crystal & symmetry & system & experiment & theory & calculated band gap [eV] \\
\hline
ordered Sc$_{0.75}$Ga$_{0.25}$N & P4/mmm, No. 123 & - & - & HSE06 & 1.24 \\
In$_6$Ga$_6$TeS$_2$Se$_9$ & P31m, No. 157 & +2.4% (0001) biaxial strain & - & HSE06@PBE & 0.71 \\
BaNi$_2$As$_2$ & C2/m, No. 12 & -0.8% (001) biaxial strain & unstrained BaNi2As2 (C2/m): band gap = 0 eV (a metal, no gap) & WC & 0.00 \\
antimony sesquioxide & P-3m1, No. 164 & - & Sb2O3 (phase not stated): band gap = 4.2 eV & revPBE & 0.43 \\